Relaxed structures from a DFT study of K on Ti's site in BaTiO3 (R3m)

They can include metastable forms and reference structures, such as a clean host or a free molecule. Learned potentials proposed many of the starting structures, and made any amorphous part.

A periodic cell (Ba26KO78Ti25, charge -3), relaxed in r2SCAN:
130
Lattice="-2.8399 11.4772 -4.6628 -8.5196 -1.6396 -9.3255 -5.6797 6.5584 9.3255" pbc="T T T"
Ba -11.34 9.831 -13.858
O -9.677 8.924 -11.69
O -9.933 4.132 -11.496
K -11.367 9.83 -10.397
O -8.507 3.36 -9.218
O -9.955 5.714 -9.158
Ba -8.55 8.215 -9.246
O -7.047 10.687 -9.157
O -14.253 13.129 -9.141
O -11.397 7.99 -8.965
O -12.976 10.747 -8.98
O -9.752 10.762 -8.997
Ti -8.504 1.62 -8.18
Ti -11.327 6.469 -8.077
Ti -8.464 11.549 -8.094
O -8.515 0.3 -6.996
O -7.045 2.541 -6.853
Ba -8.513 4.918 -6.897
Ba -11.356 9.836 -6.916
Ba -5.677 9.84 -6.919
O -9.988 2.532 -6.84
O -11.393 4.875 -6.763
O -5.671 4.919 -6.821
O -9.922 7.334 -6.786
O -12.844 7.359 -6.766
O -7.124 7.374 -6.84
O -8.488 9.8 -6.799
O -12.771 12.327 -6.795
O -9.91 12.333 -6.794
Ti -11.354 3.246 -5.795
Ti -5.682 3.272 -5.819
Ti -8.486 8.214 -5.798
Ti -11.396 13.123 -5.797
Ba -8.52 1.607 -4.574
Ba -5.691 6.549 -4.572
Ba -11.351 6.551 -4.557
O -4.309 8.992 -4.554
Ba -14.193 11.463 -4.559
Ba -8.533 11.476 -4.573
O -5.719 11.453 -4.554
O -15.587 13.915 -4.554
O -5.638 1.677 -4.499
O -9.913 4.081 -4.474
O -7.114 4.093 -4.496
O -4.23 4.142 -4.487
O -8.515 6.492 -4.479
O -12.773 9.023 -4.492
O -9.979 9.016 -4.503
O -7.174 8.953 -4.526
O -11.347 11.427 -4.499
O -12.687 13.916 -4.541
O -9.887 13.943 -4.465
Ti -8.508 4.904 -3.472
Ti -2.842 4.924 -3.474
Ti -11.352 9.811 -3.474
Ti -5.671 9.847 -3.525
Ti -14.218 14.685 -3.47
Ba -14.186 8.198 -2.251
O -4.532 10.496 -2.325
O -8.505 3.246 -2.172
Ba -11.355 3.283 -2.231
Ba -5.683 3.289 -2.229
O -2.848 3.273 -2.164
O -12.762 5.752 -2.151
O -9.949 5.755 -2.182
O -5.728 8.099 -2.173
O -11.343 8.18 -2.186
Ba -8.527 8.18 -2.248
Ba -2.845 8.229 -2.216
O -12.803 10.659 -2.175
O -9.95 10.668 -2.157
O -7.206 10.657 -2.179
O -14.157 13.087 -2.222
Ba -11.359 13.105 -2.249
Ba -5.644 13.092 -2.238
O -12.678 15.587 -2.176
O -4.209 0.865 -2.141
O -7.089 5.706 -2.144
O -4.278 5.745 -2.15
O -8.52 13.087 -2.146
Ti -8.518 11.477 -1.156
Ti -2.818 1.655 -1.141
Ti -11.353 6.508 -1.13
Ti -5.661 6.563 -1.138
Ti -14.193 11.429 -1.125
O -1.41 2.509 0.106
O -11.31 4.926 0.077
Ba -8.517 4.904 0.089
Ba -2.841 4.908 0.093
O -12.772 7.429 0.101
Ba -11.351 9.835 0.071
Ba -5.657 9.836 0.081
Ba -8.546 14.766 0.087
O -4.256 2.466 0.202
O -5.681 4.867 0.191
O -4.278 7.315 0.178
O -9.916 7.392 0.184
O -7.126 7.388 0.182
O -8.52 9.809 0.178
O -12.775 12.335 0.152
O -9.997 12.309 0.172
O -7.159 12.309 0.175
O -11.37 14.74 0.173
Ti -5.679 3.278 1.196
Ti -8.513 8.198 1.183
Ti -11.37 13.119 1.179
Ti -5.778 13.147 1.223
Ba -11.382 6.53 2.421
Ba -5.685 6.545 2.434
Ba -8.541 11.47 2.428
O -7.089 4.116 2.523
O -4.236 4.092 2.523
O -8.514 6.545 2.503
O -9.954 9.033 2.504
O -7.096 9.021 2.511
O -5.736 11.444 2.55
O -9.927 13.948 2.484
O -7.163 13.945 2.532
O -8.528 16.384 2.524
Ti -8.536 4.929 3.516
Ti -5.678 9.832 3.519
Ti -8.542 14.761 3.523
Ba -8.507 8.211 4.752
O -7.056 5.76 4.854
O -4.292 5.765 4.865
O -5.699 8.18 4.864
O -7.137 10.675 4.858
O -8.534 13.117 4.852
Ti -5.676 6.56 5.855
O -7.11 7.397 7.187

A periodic cell (Ba12KO36Ti11, charge +1), relaxed in HSE06 with forces of up to 0.14 eV/Å left:
60
Lattice="-5.6797 6.5584 -4.6628 2.8399 8.198 4.6628 5.6797 6.5584 -4.6628" pbc="T T T"
O 1.532 12.292 -7.097
Ba -0.054 9.949 -6.965
O -2.847 9.749 -6.88
O 2.845 9.82 -6.946
Ti 2.71 8.301 -5.892
K -0.279 13.441 -5.69
Ba -0.014 6.579 -4.674
O 4.315 9.047 -4.683
Ba 2.725 11.519 -4.693
O -2.771 6.505 -4.62
O 1.448 8.984 -4.64
O 4.279 13.974 -4.578
O 2.897 16.455 -4.612
O -4.299 8.94 -4.502
O -1.419 9.013 -4.53
O 0.032 11.307 -4.49
Ba 0.104 16.535 -4.467
O 1.596 14.106 -4.422
Ti 5.678 9.883 -3.793
O -1.885 13.414 -3.629
Ti -2.977 4.987 -3.51
Ti -0.108 9.867 -3.525
Ti 2.949 14.695 -3.503
O 4.034 5.638 -2.493
Ba 2.641 8.2 -2.433
O -2.691 13.195 -2.445
O -1.396 5.751 -2.25
O 1.333 5.761 -2.326
Ba -2.82 8.159 -2.326
O 4.45 10.447 -2.265
O -4.113 10.692 -2.296
O 2.978 13.028 -2.278
Ba 5.702 13.088 -2.345
O 4.305 15.643 -2.272
O -0.042 8.147 -2.246
O 1.54 10.635 -2.228
O -1.389 10.65 -2.235
Ba 0.149 13.075 -2.204
O -1.38 15.623 -2.219
O 1.451 15.62 -2.198
O 5.026 9.127 -2.094
Ti -0.039 6.554 -1.305
Ti 0.022 16.334 -1.252
Ti -2.842 11.29 -1.144
Ti 2.774 11.529 -1.079
Ba 2.794 4.801 -0.101
O 7.138 12.337 -0.094
O 0.018 4.944 0.022
O 1.435 7.473 0.039
O 2.971 9.765 0.017
Ba -0.04 9.873 -0.013
O 1.533 12.225 0.02
O 4.273 12.216 0.004
O -1.355 12.324 0.015
O 5.646 14.731 -0.039
Ti 5.695 13.23 1.023
Ti 2.593 8.381 1.138
Ba 2.859 11.523 2.28
O 1.406 9.04 2.362
Ba 2.84 8.169 4.604

A periodic cell (Ba12KO36Ti11, charge -1), relaxed in HSE06 with forces of up to 0.11 eV/Å left:
60
Lattice="-5.6797 6.5584 -4.6628 2.8399 8.198 4.6628 5.6797 6.5584 -4.6628" pbc="T T T"
O 1.625 12.19 -7.078
Ba -0.01 9.923 -6.983
O 2.871 9.764 -6.938
O -2.895 9.753 -6.824
K -0.019 13.533 -6.05
Ba -2.752 11.526 -4.715
Ba 2.755 11.525 -4.683
O -2.771 6.508 -4.617
O 1.418 9.005 -4.581
O 4.329 9.037 -4.64
O 4.276 13.962 -4.571
O 2.888 16.408 -4.562
O -1.413 9.003 -4.529
O 0.01 11.335 -4.507
O -4.293 8.91 -4.447
O 1.591 14.04 -4.385
Ba 0.039 16.465 -4.44
Ti 5.722 9.9 -3.753
Ti 0.005 9.854 -3.569
Ti 2.934 14.811 -3.572
O 4.037 5.604 -2.438
Ba 2.658 8.154 -2.372
Ba -0.013 13.118 -2.378
O 1.342 5.752 -2.283
Ba -2.73 8.192 -2.333
O 4.372 10.536 -2.284
O -4.181 10.648 -2.297
Ba 5.684 13.106 -2.321
O -1.362 5.733 -2.245
O -0.033 8.14 -2.224
O 1.458 10.614 -2.236
O -1.439 10.652 -2.241
O 2.947 12.969 -2.229
O -2.895 13.071 -2.176
O -1.398 15.602 -2.152
O 1.43 15.631 -2.189
O 4.293 15.605 -2.224
O 4.946 9.229 -2.085
Ti -0.017 6.531 -1.276
Ti -2.865 11.445 -1.285
Ti 5.665 16.419 -1.267
Ti 0.038 16.356 -1.202
Ti 2.723 11.537 -1.073
O 0.032 4.927 0.026
Ba -0.013 9.845 -0.016
O 7.037 12.242 0.046
O -1.363 12.298 0.031
O 1.469 12.26 0.021
O 5.636 14.702 0.018
Ba 2.846 14.758 -0.022
O 1.408 7.385 0.09
O 2.815 9.814 0.087
O 4.218 12.205 0.062
O 4.094 7.417 0.32
Ti 2.756 8.219 1.09
Ti -0.089 13.15 1.09
Ti 5.706 13.161 1.065
Ba 2.847 11.468 2.292
O 1.373 9.013 2.453
Ba 2.818 8.125 4.576

A periodic cell (Ba12KO36Ti11, charge -3), relaxed in HSE06 with forces of up to 0.13 eV/Å left:
60
Lattice="-5.6797 6.5584 -4.6628 2.8399 8.198 4.6628 5.6797 6.5584 -4.6628" pbc="T T T"
Ba 0 13.117 -9.295
O 1.68 12.133 -7.075
Ba -0.005 9.887 -7.001
O -2.871 9.756 -6.929
K 0 13.114 -5.816
Ba -2.822 11.486 -4.685
Ba 2.824 11.498 -4.665
O -2.812 6.53 -4.626
O 2.814 6.508 -4.626
O 4.258 9.086 -4.635
O 4.255 14.001 -4.555
O -1.413 8.975 -4.525
O 1.429 8.962 -4.543
O 2.863 16.445 -4.537
O 0.017 11.252 -4.374
O 1.581 14.076 -4.379
Ti 5.672 9.826 -3.594
Ti 0.005 9.727 -3.517
Ti 2.916 14.826 -3.545
O 4.011 5.565 -2.417
O 5.672 8.498 -2.429
O -1.348 5.763 -2.256
O 1.352 5.761 -2.255
Ba -2.869 8.176 -2.334
Ba 2.867 8.19 -2.32
O -4.204 10.726 -2.283
O 4.214 10.736 -2.282
Ba 0.005 13.111 -2.344
Ba 5.669 13.106 -2.339
O 5.71 17.942 -2.269
O 0.007 8.167 -2.193
O -1.475 10.626 -2.212
O 1.475 10.624 -2.198
O -2.861 13.097 -2.166
O 2.856 13.111 -2.207
O -1.415 15.604 -2.157
O 4.289 15.622 -2.204
O 1.419 15.655 -2.195
Ti -2.847 11.471 -1.258
Ti 0 16.404 -1.257
Ti 0.002 6.503 -1.233
Ti 2.845 11.517 -1.219
Ti 5.677 16.423 -1.231
O 1.414 2.547 0.041
O -0.011 5.008 0.047
Ba 5.661 9.831 -0.026
Ba 0.012 9.851 -0.021
O -1.369 12.293 0.02
O 1.455 12.278 0.044
O 7.05 12.253 0.033
Ba 2.841 14.728 0.002
O 1.417 7.41 0.125
O 2.819 9.819 0.128
O 4.228 12.239 0.06
O 4.096 7.468 0.311
Ti -0.034 13.137 1.038
Ti 5.715 13.12 1.047
Ti 2.761 8.235 1.132
Ba 2.846 11.49 2.3
O 1.391 9.018 2.493

A periodic cell (Ba12KO36Ti11, charge -2, net moment 1 μB), relaxed in HSE06 with forces of up to 0.20 eV/Å left:
60
Lattice="-5.6797 6.5584 -4.6628 2.8399 8.198 4.6628 5.6797 6.5584 -4.6628" pbc="T T T"
O 1.682 12.182 -7.127
O -1.722 11.765 -6.903
O 1.469 17.279 -6.922
K -0.075 13.077 -5.854
O -2.803 6.57 -4.663
O 4.253 9.116 -4.654
Ba 2.82 11.511 -4.668
O 4.242 14.004 -4.559
O 2.919 6.537 -4.528
O -1.421 8.992 -4.546
O 1.437 8.959 -4.549
O 2.869 16.444 -4.529
O 0.054 11.268 -4.358
O 1.564 14.078 -4.418
Ti 5.659 9.828 -3.597
Ti -0.002 9.737 -3.524
Ti 2.9 14.801 -3.549
O 5.638 8.489 -2.453
Ba -0.002 13.094 -2.36
Ba 5.668 13.114 -2.368
Ba 0.011 3.309 -2.344
O 2.829 3.314 -2.308
O -1.359 5.765 -2.269
O 1.346 5.802 -2.273
Ba -2.878 8.179 -2.306
Ba 2.835 8.225 -2.31
O 4.214 10.744 -2.278
Ba 2.874 18.015 -2.32
O 5.709 17.972 -2.294
O -0.011 8.184 -2.198
O -1.475 10.633 -2.217
O 1.478 10.616 -2.193
O -2.842 13.108 -2.17
O 2.841 13.118 -2.222
O 4.328 15.594 -2.176
O -1.362 15.7 -2.173
O 1.424 15.673 -2.192
Ti 0.002 6.506 -1.251
Ti -2.847 11.473 -1.254
Ti 2.82 11.509 -1.24
Ti 5.697 16.434 -1.228
Ti 0.041 16.295 -1.14
O 1.42 2.553 0.047
O -0.002 5.023 0.044
Ba 0.001 9.847 -0.022
Ba 5.663 9.799 -0.028
O -1.348 12.3 0.021
O 1.473 12.304 0.033
O 4.258 12.274 0.049
O 7.062 12.28 0.009
Ba 2.858 14.729 0.011
Ba -2.81 14.761 -0.01
Ba 2.806 4.931 0.067
O 1.416 7.44 0.12
O 2.82 9.852 0.126
O 4.104 7.5 0.308
Ti 5.682 13.076 0.973
Ti 2.754 8.257 1.116
Ti -0.026 13.078 1.078
O 1.41 9.037 2.5

A periodic cell (Ba12KO36Ti11, net moment 1 μB), relaxed in HSE06 with forces of up to 0.11 eV/Å left:
60
Lattice="-5.6797 6.5584 -4.6628 2.8399 8.198 4.6628 5.6797 6.5584 -4.6628" pbc="T T T"
Ba 0.012 13.111 -9.307
O 1.708 12.009 -7.009
K 0.115 13.169 -5.96
Ti 2.716 8.325 -5.816
Ba 0.048 16.434 -4.68
O 2.806 6.544 -4.639
O -2.777 6.556 -4.556
Ba 0.008 6.578 -4.646
O 4.236 9.044 -4.646
O 1.404 9.137 -4.647
Ba 2.855 11.541 -4.627
O 2.881 16.458 -4.55
O -1.342 9.156 -4.539
O 1.6 14.067 -4.356
O -0.718 12.007 -4.13
O -1.35 13.163 -4.14
Ti 5.591 9.791 -3.595
Ti 2.943 14.86 -3.573
Ti -0.05 9.69 -3.287
O 4.002 5.575 -2.409
Ba -2.891 8.201 -2.361
O 5.615 8.551 -2.385
O 1.381 10.674 -2.364
O 4.205 10.745 -2.356
Ba 2.79 18.064 -2.368
O -1.348 5.787 -2.268
O 1.317 5.779 -2.301
O 0.026 8.229 -2.285
Ba 2.837 8.204 -2.312
O -4.169 10.74 -2.291
Ba 5.675 13.118 -2.332
O -0.063 17.924 -2.299
O -1.424 10.587 -2.192
O -2.832 13.12 -2.16
O 2.917 13.121 -2.198
O -1.349 15.496 -2.248
O 4.318 15.637 -2.219
O 1.45 15.674 -2.167
Ba 0.198 13.206 -2.097
Ti -2.846 11.493 -1.266
Ti -0.021 16.386 -1.287
Ti -0.042 6.431 -1.203
Ti 2.935 11.586 -1.217
Ba 2.612 4.774 -0.126
O 1.357 2.457 0.017
O -0.065 5 -0.003
Ba 0.037 9.874 0.037
O 1.52 12.194 0.042
O 4.238 12.203 0.006
O -1.326 12.3 0.034
O 7.064 12.283 0.018
O 1.53 7.345 0.113
O -1.371 7.477 0.057
O 3.015 9.571 0.074
Ti -0.017 13.113 1.092
Ti 5.722 13.173 1.051
Ti 2.66 8.22 1.29
Ba 2.847 11.451 2.271
O 1.47 8.984 2.381
O 0.099 11.357 2.374

A periodic cell (Ba12KO36Ti11, charge +1), relaxed in DD-RSH-CAM with forces of up to 0.11 eV/Å left:
60
Lattice="-5.6797 6.5584 -4.6628 2.8399 8.198 4.6628 5.6797 6.5584 -4.6628" pbc="T T T"
O 1.542 12.277 -7.11
O 2.841 9.813 -6.951
Ba -0.06 9.952 -6.957
O -2.848 9.743 -6.869
Ti 2.709 8.299 -5.898
K -0.26 13.41 -5.702
Ba -0.018 6.58 -4.673
O 4.313 9.057 -4.692
Ba 2.711 11.525 -4.696
O -2.777 6.503 -4.622
O 1.455 8.977 -4.643
O 4.275 13.977 -4.573
O 2.897 16.456 -4.605
O -4.309 8.95 -4.497
O -1.419 9.008 -4.521
O 0.026 11.283 -4.471
Ba 0.102 16.533 -4.467
O 1.6 14.108 -4.412
Ti 5.666 9.885 -3.804
O -1.891 13.439 -3.638
Ti -2.968 4.983 -3.518
Ti -0.115 9.846 -3.513
Ti 2.948 14.696 -3.499
O 4.019 5.641 -2.498
O -2.688 13.213 -2.461
Ba 2.646 8.204 -2.433
O 1.327 5.768 -2.324
Ba -2.825 8.155 -2.323
O 4.467 10.434 -2.272
O -4.095 10.708 -2.282
O 2.975 13.028 -2.271
Ba 5.704 13.084 -2.348
O 4.303 15.642 -2.273
O -1.393 5.755 -2.248
O -0.037 8.143 -2.244
O -1.384 10.64 -2.23
O 1.552 10.64 -2.218
Ba 0.143 13.076 -2.217
O -1.378 15.631 -2.212
O 1.442 15.622 -2.19
O 5.046 9.125 -2.111
Ti -0.04 6.549 -1.302
Ti 0.019 16.337 -1.25
Ti -2.831 11.286 -1.134
Ti 2.77 11.534 -1.075
Ba 2.798 4.808 -0.099
O 7.137 12.333 -0.086
O 0.017 4.944 0.019
O 1.43 7.487 0.04
O 2.963 9.773 0.026
Ba -0.041 9.871 -0.014
O 1.533 12.228 0.016
O 4.274 12.215 0.002
O -1.353 12.325 0.01
O 5.646 14.73 -0.042
Ti 5.699 13.231 1.009
Ti 2.585 8.385 1.136
Ba 2.864 11.527 2.276
O 1.403 9.043 2.36
Ba 2.843 8.167 4.594

A periodic cell (Ba12KO36Ti11, charge -1), relaxed in DD-RSH-CAM with forces of up to 0.13 eV/Å left:
60
Lattice="-5.6797 6.5584 -4.6628 2.8399 8.198 4.6628 5.6797 6.5584 -4.6628" pbc="T T T"
O 1.635 12.189 -7.091
Ba -0.012 9.927 -6.986
O 2.865 9.757 -6.936
O -2.889 9.744 -6.822
K -0.021 13.497 -6.019
Ba -2.75 11.524 -4.719
Ba 2.75 11.53 -4.686
O -2.77 6.507 -4.619
O 1.418 9 -4.575
O 4.333 9.047 -4.65
O 4.274 13.972 -4.57
O 2.888 16.412 -4.562
O -4.298 8.925 -4.452
O -1.408 8.998 -4.523
O 0.011 11.317 -4.492
O 1.603 14.052 -4.379
Ba 0.033 16.459 -4.446
Ti 5.718 9.907 -3.761
Ti 0.005 9.839 -3.563
Ti 2.939 14.826 -3.574
O 4.025 5.601 -2.451
Ba 2.67 8.153 -2.368
Ba -0.015 13.119 -2.385
O 1.336 5.758 -2.28
Ba -2.736 8.191 -2.335
O 4.384 10.516 -2.286
O -4.174 10.66 -2.3
Ba 5.68 13.104 -2.325
O -1.357 5.742 -2.242
O -0.03 8.14 -2.225
O 1.466 10.61 -2.225
O -1.444 10.65 -2.237
O 2.947 12.952 -2.219
O -2.895 13.069 -2.172
O 1.428 15.635 -2.188
O 4.294 15.608 -2.226
O 4.969 9.22 -2.104
O -1.391 15.606 -2.145
Ti -0.016 6.533 -1.276
Ti -2.865 11.446 -1.289
Ti 5.664 16.42 -1.269
Ti 0.04 16.355 -1.203
Ti 2.718 11.534 -1.066
O 0.028 4.934 0.023
Ba -0.016 9.847 -0.02
O 7.029 12.244 0.042
O -1.358 12.303 0.028
O 1.468 12.261 0.023
O 5.632 14.697 0.013
Ba 2.846 14.756 -0.025
O 1.407 7.391 0.093
O 2.807 9.817 0.098
O 4.218 12.203 0.064
O 4.078 7.43 0.324
Ti 2.745 8.222 1.093
Ti -0.086 13.152 1.082
Ti 5.704 13.162 1.055
Ba 2.848 11.469 2.293
O 1.368 9.014 2.453
Ba 2.82 8.127 4.576

A periodic cell (Ba12KO36Ti11, charge -3), relaxed in DD-RSH-CAM:
60
Lattice="-5.6797 6.5584 -4.6628 2.8399 8.198 4.6628 5.6797 6.5584 -4.6628" pbc="T T T"
Ba 0.001 13.12 -9.306
O 1.685 12.13 -7.089
Ba -0.003 9.887 -6.998
O -2.869 9.748 -6.927
K 0.001 13.114 -5.803
Ba -2.818 11.484 -4.689
Ba 2.821 11.501 -4.664
O -2.813 6.524 -4.629
O 4.258 9.086 -4.634
O 4.255 14.01 -4.552
O -1.411 8.971 -4.523
O 1.428 8.956 -4.541
O 2.867 16.444 -4.536
O 0.016 11.239 -4.377
O 1.592 14.084 -4.381
Ti 5.671 9.824 -3.595
Ti 0.006 9.723 -3.516
Ti 2.918 14.832 -3.542
O 4.008 5.562 -2.431
O 5.672 8.502 -2.442
Ba 0.007 13.109 -2.357
O -1.345 5.771 -2.252
Ba -2.867 8.176 -2.339
Ba 2.869 8.192 -2.319
O -4.199 10.728 -2.28
O 4.211 10.738 -2.278
Ba 5.67 13.106 -2.341
O 5.706 17.932 -2.262
O 1.347 5.766 -2.25
O 0.008 8.167 -2.192
O -1.482 10.627 -2.207
O 1.477 10.622 -2.193
O -2.862 13.091 -2.164
O 2.857 13.107 -2.2
O -1.41 15.606 -2.156
O 4.292 15.622 -2.205
O 1.416 15.659 -2.194
Ti -2.847 11.473 -1.259
Ti 0 16.401 -1.259
Ti 0.002 6.502 -1.23
Ti 2.843 11.522 -1.218
Ti 5.677 16.419 -1.232
O 1.411 2.55 0.041
O -0.011 5.009 0.047
Ba 5.66 9.827 -0.031
Ba 0.016 9.857 -0.023
O -1.364 12.297 0.018
O 1.454 12.281 0.045
O 7.046 12.253 0.034
Ba 2.842 14.73 0.003
O 5.655 14.697 0.036
O 1.416 7.414 0.127
O 2.816 9.816 0.135
O 4.226 12.238 0.059
O 4.085 7.472 0.31
Ti -0.034 13.139 1.034
Ti 5.716 13.119 1.046
Ti 2.758 8.236 1.136
Ba 2.844 11.493 2.305
O 1.387 9.018 2.492

A periodic cell (Ba12KO36Ti11, charge -2, net moment 1 μB), relaxed in DD-RSH-CAM with forces of up to 0.12 eV/Å left:
60
Lattice="-5.6797 6.5584 -4.6628 2.8399 8.198 4.6628 5.6797 6.5584 -4.6628" pbc="T T T"
O 1.681 12.178 -7.13
Ba 0.032 9.832 -6.989
O -1.73 11.77 -6.922
K -0.07 13.075 -5.846
O -2.802 6.563 -4.659
O 4.255 9.117 -4.657
Ba 2.814 11.516 -4.667
O 4.24 14.011 -4.551
O 2.914 6.53 -4.539
O -1.421 8.985 -4.545
O 1.431 8.958 -4.549
O 2.871 16.444 -4.524
O 0.044 11.251 -4.358
O 1.574 14.088 -4.411
Ti 5.661 9.822 -3.597
Ti -0.005 9.731 -3.521
Ti 2.903 14.807 -3.545
O 5.638 8.486 -2.46
Ba 0.002 13.091 -2.374
Ba 5.669 13.109 -2.371
Ba 0.009 3.312 -2.344
O 2.82 3.306 -2.323
O -1.356 5.769 -2.263
O 1.335 5.808 -2.264
Ba -2.876 8.181 -2.301
Ba 2.839 8.224 -2.316
O -4.202 10.722 -2.26
O 4.208 10.746 -2.277
O 5.707 17.962 -2.289
O -0.009 8.181 -2.201
O -1.482 10.635 -2.211
O 1.483 10.618 -2.19
O -2.843 13.103 -2.169
O 2.847 13.115 -2.215
O 4.331 15.602 -2.18
O -1.352 15.703 -2.167
O 1.425 15.679 -2.181
Ti -2.85 11.475 -1.253
Ti -0.002 6.506 -1.247
Ti 2.821 11.514 -1.237
Ti 5.699 16.433 -1.227
Ti 0.046 16.278 -1.128
O 1.421 2.555 0.048
O -0.005 5.019 0.045
Ba 0.002 9.849 -0.028
Ba 5.666 9.796 -0.038
O -1.342 12.305 0.018
O 1.47 12.305 0.034
O 4.259 12.275 0.049
O 7.061 12.282 0.005
Ba 2.866 14.725 0.013
Ba -2.811 14.764 -0.013
Ba 2.814 4.934 0.055
O 1.415 7.443 0.122
O 2.819 9.849 0.131
O 4.09 7.507 0.309
Ti 5.691 13.078 0.972
Ti 2.745 8.26 1.115
Ti -0.028 13.078 1.08
O 1.407 9.039 2.498

A periodic cell (Ba12KO36Ti11, net moment 1 μB), relaxed in DD-RSH-CAM with forces of up to 0.13 eV/Å left:
60
Lattice="-5.6797 6.5584 -4.6628 2.8399 8.198 4.6628 5.6797 6.5584 -4.6628" pbc="T T T"
Ba 0.011 13.105 -9.304
O 1.712 12.014 -7.024
K 0.121 13.18 -5.977
Ti 2.718 8.319 -5.817
Ba 0.05 16.438 -4.69
O 2.803 6.536 -4.639
O -2.778 6.551 -4.562
Ba 0.007 6.581 -4.65
O 4.231 9.047 -4.648
O 1.408 9.122 -4.632
Ba 2.85 11.542 -4.637
O -1.327 9.16 -4.521
O 2.888 16.458 -4.547
O 1.613 14.078 -4.363
O -1.341 13.164 -4.156
O -0.719 12.026 -4.146
Ti 5.583 9.795 -3.609
Ti 2.948 14.864 -3.577
Ti -0.044 9.677 -3.272
O 3.996 5.57 -2.422
Ba -2.893 8.208 -2.367
O 5.617 8.564 -2.401
O 1.384 10.672 -2.357
O 4.197 10.749 -2.353
Ba 2.789 18.062 -2.368
O -1.346 5.788 -2.263
O 1.309 5.78 -2.289
O 0.03 8.221 -2.27
Ba 2.841 8.201 -2.307
O -4.151 10.746 -2.284
Ba 5.675 13.111 -2.334
O -0.066 17.914 -2.294
O -1.412 10.587 -2.189
O -2.829 13.121 -2.156
O 2.913 13.118 -2.198
O -1.354 15.495 -2.239
O 4.314 15.641 -2.216
O 1.437 15.677 -2.165
Ba 0.197 13.208 -2.105
Ti -2.833 11.494 -1.268
Ti -0.033 16.379 -1.292
Ti -0.046 6.43 -1.205
Ti 2.934 11.596 -1.225
Ba 2.614 4.772 -0.131
O 1.351 2.464 0.014
O -0.067 4.997 -0.004
Ba 0.039 9.876 0.041
O 1.519 12.2 0.037
O 4.235 12.206 0.002
O -1.318 12.301 0.031
O 7.059 12.283 0.02
O 1.531 7.342 0.134
O -1.373 7.477 0.064
O 3.015 9.553 0.097
Ti 5.722 13.169 1.043
Ti -0.017 13.114 1.087
Ti 2.649 8.216 1.308
Ba 2.846 11.451 2.264
O 1.461 8.984 2.393
O 0.091 11.351 2.38

A periodic cell (Ba12KO36Ti11, charge -1), relaxed in r2SCAN with forces of up to 0.46 eV/Å left:
60
Lattice="-5.6797 6.5584 -4.6628 2.8399 8.198 4.6628 5.6797 6.5584 -4.6628" pbc="T T T"
O 1.598 12.21 -7.086
O 2.867 9.785 -6.953
Ba -0.001 9.914 -6.955
O -2.886 9.778 -6.858
K -0.018 13.546 -6.061
Ba -2.749 11.528 -4.691
Ba 2.763 11.522 -4.676
O -2.783 6.517 -4.634
O -1.425 8.995 -4.553
O 1.43 8.995 -4.597
O 4.323 9.032 -4.64
O 4.287 13.953 -4.594
O 2.885 16.414 -4.575
O 1.373 18.795 -4.626
O -4.273 8.919 -4.483
O 0.01 11.346 -4.528
O 1.583 14.034 -4.415
Ba 0.045 16.436 -4.433
Ti 5.746 9.915 -3.732
Ti 0.003 9.871 -3.527
Ti 2.923 14.795 -3.535
O 4.067 5.619 -2.443
Ba -0.005 13.118 -2.373
O -1.378 5.728 -2.268
O 1.355 5.733 -2.293
Ba 2.659 8.137 -2.344
Ba -2.752 8.188 -2.306
O 4.358 10.536 -2.285
O -4.195 10.643 -2.318
O -1.431 10.642 -2.257
O 1.44 10.606 -2.256
O 2.941 12.988 -2.255
Ba 5.682 13.106 -2.305
O -0.039 8.144 -2.246
O -2.888 13.087 -2.19
O -1.411 15.601 -2.176
O 1.448 15.617 -2.207
O 4.294 15.6 -2.24
O 4.95 9.217 -2.086
Ti -0.023 6.543 -1.242
Ti -2.863 11.45 -1.242
Ti 0.044 16.358 -1.177
Ti 5.66 16.42 -1.217
Ti 2.741 11.528 -1.063
O 0.019 4.94 0.02
Ba -0.014 9.84 0.009
O 4.218 12.205 0.04
O -1.378 12.291 0.016
O 1.457 12.267 0.012
Ba 2.848 14.747 -0.003
O 5.64 14.71 0.016
O 1.399 7.378 0.075
O 2.812 9.827 0.071
O 4.105 7.42 0.292
Ti 2.769 8.216 1.129
Ti -0.072 13.137 1.116
Ti 5.689 13.144 1.105
Ba 2.837 11.468 2.315
O 1.379 9.012 2.44
Ba 2.817 8.129 4.602
